Computed values

| crystal | symmetry | system | experiment | functional | remark | highest Γ-point phonon frequency [cm^-1] |
|---|---|---|---|---|---|---|
| Hf2Au | I4/mmm | +3% biaxial strain in the (001) plane | - | GGA-PBE | without LO-TO splitting | 158 |
| HfSiO4 | P-42_1m | - | HfSiO4 (I41/amd): highest zone-centre phonon = 1018 cm⁻¹ (Raman spectroscopy) | GGA-PBE | without LO-TO splitting | 849 |
| HgCd3S2Se2 | P3m1 | (0001)-plane biaxial strain: +3% | - | GGA-PBEsol | without LO-TO splitting | 273 |
| MoSSe | - | sheet, uniaxial strain εxx = +2.4%, x ∥ shortest lattice vector | - | GFN1-xTB (tight binding) | without LO-TO splitting | 372 |
| BiI3 | - | sheet | - | GGA-PBE | without LO-TO splitting | 142 |
| ScInN2 | R-3m | (0001)-plane biaxial strain: +1.2% | - | PET-OMat-S (machine-learned potential) | without LO-TO splitting | 538 |
| NbMoS4 | P-6m2 | - | - | PBE+D3(BJ) | without LO-TO splitting | 445 |
| Pb2TeS | P-4m2 | - | - | GGA-PBE | without LO-TO splitting | 175 |
| NiAs-type NiTe | P6_3/mmc | - | - | r²SCAN | without LO-TO splitting | 192 |
| ferroelectric LiTaO3 | R3c | +2.25% biaxial strain in the (0001) plane | - | PET-MAD-S 1.6+D3(BJ) (machine-learned potential) | without LO-TO splitting | 906 |
| YAl2N3 | P-3m1 | - | - | DFT-LDA | without LO-TO splitting | 727 |
| B2 HfRu | - | - | - | rSCAN | without LO-TO splitting | 168 |
| AlTaO4 | I-4m2 | on the lattice of ScTaO4 | - | GGA-PBEsol | without LO-TO splitting | 606 |
| gamma-InSe | R3m | uniaxial strain ∥ [0001]: +2% | unstrained InSe (γ (3R), R3m): highest zone-centre phonon = 225 cm⁻¹ (single crystal, A1 nonpolar mode, Raman scattering) | PBE+D3(BJ) | without LO-TO splitting | 222 |
| In2GaAlS6 | R3 | - | - | MACE-MPA-0 (machine-learned potential) | without LO-TO splitting | 331 |
| L12 Fe3Pd | - | - | - | BLYP | without LO-TO splitting | 232 |
| NbVNi6 | C2/m | - | - | MACE-MPA-0 (machine-learned potential) | without LO-TO splitting | 248 |
| SbVC2 | - | sheet | - | PET-MAD-S 1.6 (machine-learned potential) | without LO-TO splitting | 747 |
| 2H-CuInO2 | P63/mmc | +2.4% biaxial strain in the (0001) plane | unstrained CuInO2 (3-layer polytype, R-3m): highest zone-centre phonon = 678 cm⁻¹ (powder, Raman) | r2SCAN+D3(BJ) | without LO-TO splitting | 727 |
| CsCl-type TiRu | - | - | - | DFT-LDA | without LO-TO splitting | 233 |
| GaAs | - | - | highest zone-centre phonon = 268.2 cm⁻¹ (far-infrared ellipsometry) | GGA-PBE | without LO-TO splitting | 251 |
| RuGe | Pm-3m | +2.4% [001] uniaxial strain, lateral dimensions fixed | - | GGA-PBEsol | without LO-TO splitting | 158 |
| BaGaGeH | P3m1 | (11-20) in-plane biaxial strain of +4.5%, no out-of-plane cell relaxation | - | GGA-PBE | without LO-TO splitting | 1039 |
| InGa4Al3N8 | Cm | - | - | SevenNet-0 (machine-learned potential) | without LO-TO splitting | 720 |
| HfZrS2Se2 | Pm | uniaxial strain ∥ [010]: +2.4% | - | PBE+D3(BJ) | without LO-TO splitting | 300 |
| Al3GaO6 | Cm | (010) in-plane biaxial strain of -4.5%, no out-of-plane cell relaxation | - | PET-MAD-S 1.6 (machine-learned potential) | without LO-TO splitting | 922 |
| Cd2SeTe | R3m | +3% biaxial strain in the (0001) plane | - | PET-OMat-S (machine-learned potential) | without LO-TO splitting | 161 |
| Zr3MoN2 | Imm2 | - | - | MACE-MPA-0 (machine-learned potential) | without LO-TO splitting | 471 |
| Cu2Mn2AsPb | P4mm | - | - | SevenNet-l3i5 (machine-learned potential) | without LO-TO splitting | 201 |
| wurtzite SiC | - | [1-100]–[0001] shear strain: +0.75% | unstrained SiC (3C (zinc blende), F-43m): highest zone-centre phonon = 797.5 cm⁻¹ (292 K, FTIR reflectance) | GGA-PBEsol | without LO-TO splitting | 826 |
| TaWCN | P3m1 | - | - | PET-OMat-S (machine-learned potential) | without LO-TO splitting | 713 |
| MgCdZnO3 | P3m1 | - | - | PET-OMAD-S (machine-learned potential) | without LO-TO splitting | 582 |